Computed values

compound & symmetry & system & theory & remark & result & observed \\
\hline
Ti$_5$Ga$_4$ & P6$_3$/mcm, hexagonal & - & DFT-PBE & - & calculated bandgap energy 0.00 eV & - \\
CuHg$_2$InTe$_4$ & I$\bar{4}$2m, tetragonal & - & r²SCAN+rVV10 & - & V/N 32.2 Å³/atom & - \\
CuGe2P3 & Cc & (13-1) surface & DFT-r2SCAN & may be polar & surface energy 0.92 J m-2 & - \\
FeCrVO$_7$ & R3, rhombohedral & - & PBE+U & - & net magnetization 0.00 Bohr magnetons per atom & - \\
HfCo$_3$B & Pm$\bar{3}$m, cubic & - & DFT-r2SCAN & - & V/N 11.3 Å³/atom & - \\
K$_2$CS$_3$ & C2/m, monoclinic & - & DFT-r2SCAN & - & mass per unit volume 1.92 g/cm3; signed distance to the hull of all other phases (positive above) 119 meV/atom; cohesive energy (E$_{coh}$) 3.71 eV/atom & - \\
CsLuS$_2$ & I$\bar{4}$2d, tetragonal & - & DFT-HSE06 & - & calculated smallest direct band-gap energy E$_g$,dir 4.07 eV; mass per unit volume 4.19 g/cm3; signed distance to the hull of all other phases (positive above) 160 meV/atom & - \\
NbNiAl & Cmcm, orthorhombic & - & DFT-r2SCAN & - & V/N 14.0 Å³/atom & - \\
ErNiSi$_2$ & Cmcm, orthorhombic & - & DFT-r2SCAN & - & V/N 15.8 Å³/atom & volume = 15.99 Å³/atom (295 K, diffraction) \\
Ba$_2$Fe$_2$O$_5$ (dibarium ferrite) & Imma, orthorhombic & - & DFT-r2SCAN & - & current spin polarization along the optimal direction 0.0 %; largest altermagnetic band splitting 0.00 eV; mean altermagnetic band splitting 0.000 eV; energy by which the lowest altermagnetic ordering is favored over its best non-AM competitor -36.3 meV per magnetic atom & - \\
Y$_2$MgS$_4$ & Cmc2$_1$, orthorhombic & - & DFT-HSE06 & - & calculated bandgap energy 2.22 eV & Y2MgS4 (monoclinic): band gap = 2.38 eV \\
AlB2-type uranium diboride & - & without spin polarization & DFT-r2SCAN & - & shear modulus μ 225 GPa; tensile modulus 499 GPa & UB2 (P6/mmm): shear modulus = 145.5 GPa (polycrystal, resonant ultrasound), Young's modulus = 316.3 GPa (polycrystal, resonant ultrasound) \\
YbNiH$_5$ & Immm, orthorhombic & - & DFT-r2SCAN & the magnetic order is undecided & net magnetization 0.02 Bohr magnetons per atom & - \\
Ta$_4$Co$_5$As$_5$ & I$\bar{4}$, tetragonal & - & r²SCAN with spin-orbit coupling & - & valley splitting energy at the top of the valence band with the r2SCAN meta-GGA 1 meV & - \\
SrGa$_2$As$_2$ & P2/m, monoclinic & - & DFT-HSE06 & - & calculated bandgap energy 0.82 eV & - \\
V$_4$O$_4$(OH) & Cm, monoclinic & - & r²SCAN+U & - & maximum local magnetic moment 2.05 μB; μ$_{0M}$ 0.03 T; magnitude of the spin polarisation P at the Fermi energy 7 %; FM stabilisation energy against the most favourable competing order -211 meV per magnetic atom & - \\
Na3Fe5O8 & P-4 & - & r²SCAN+U & - & maximum local magnetic moment 3.72 μB; μ$_{0M}$ 0.17 T; FM stabilisation energy against the most favourable competing order -198 meV per magnetic atom & - \\
Na$_2$CaO$_2$ & P$\bar{3}$m1, trigonal & - & DFT-r2SCAN & - & V/N 13.6 Å³/atom & - \\
GaAlTe2 & P63mc & - & r²SCAN+D4 & - & V/N 31.0 Å³/atom & - \\
ZrH (zirconium monohydride) & P4$_2$/m, tetragonal & - & DFT-r2SCAN & - & V/N 12.5 Å³/atom & ZrH (P42/mmc): volume = 13.01 Å³/atom (diffraction) \\
Ir$_2$FeAl & P4/mmm, tetragonal & - & DFT-r2SCAN & - & mass per unit volume 14.36 g/cm3; signed distance to the hull of all other phases (positive above) 15 meV/atom; cohesive energy (E$_{coh}$) 6.23 eV/atom; electronic density of states at the Fermi level N(E$_F$) 0.27 per eV per atom & - \\
CsNaPbTe$_2$ & I$\bar{4}$m2, tetragonal & - & DFT-r2SCAN & - & formation energy per atom -0.90 eV/atom & - \\
Fe$_2$VSi & Fm$\bar{3}$m, cubic & - & DFT-PBE & - & V/N 11.2 Å³/atom & volume = 11.15 Å³/atom (diffraction) \\
brucite magnesium hydroxide & - & - & HSE06+D3 & - & calculated bandgap energy 6.56 eV & - \\
Bi$_2$Mn$_3$O$_9$ & P2/m, monoclinic & - & derived from a Pourbaix diagram (r²SCAN+U, with tabulated energies of ions and oxides) & - & maximum Pourbaix decomposition energy per Mn atom at pH 14 from 0.6 to 1.5 V 1.14 eV & - \\
Cs$_2$CrCl$_6$ & Fm$\bar{3}$m, cubic & - & r²SCAN+U+rVV10 & - & formation energy per atom -1.69 eV/atom & - \\
K$_3$(B$_{12}$H$_{12}$)Cl & R$\bar{3}$m, rhombohedral & - & DFT-r2SCAN & - & V/N 11.1 Å³/atom & - \\
1T-ZrSe2 & P-3m1 & - & QSGW with the vertex & - & bandgap E$_g$ (QSGW + vertex) 1.12 eV; minimum direct band gap from QSGW with vertex corrections 2.06 eV & optical gap = 1.2 eV (C6 (CdI2 type), 298 K), smallest direct gap = 1.61 eV \\
LaMoO$_3$ & Pnma, orthorhombic & - & r²SCAN+U & - & net magnetization 0.00 Bohr magnetons per atom & - \\
PoSeS & P3m1, trigonal & - & r²SCAN+rVV10 & - & mass per unit volume 6.40 g/cm3; signed distance to the hull of all other phases (positive above) -26 meV/atom; cohesive energy (E$_{coh}$) 2.85 eV/atom & - \\
K$_2$BiScTe$_4$ & P2/m, monoclinic & - & DFT-HSE06 & - & formation energy per atom -1.06 eV/atom & - \\
MnTe (manganese telluride) & P2$_1$/m, monoclinic & - & r²SCAN+rVV10 & - & mass per unit volume 5.17 g/cm3; signed distance to the hull of all other phases (positive above) 43 meV/atom; cohesive energy (E$_{coh}$) 3.51 eV/atom & MnTe (P63/mmc): cohesive energy = 585 kJ/mol (heats of formation); MnTe (hexagonal, P63/mmc): density = 6 g/cm³ (298 K) \\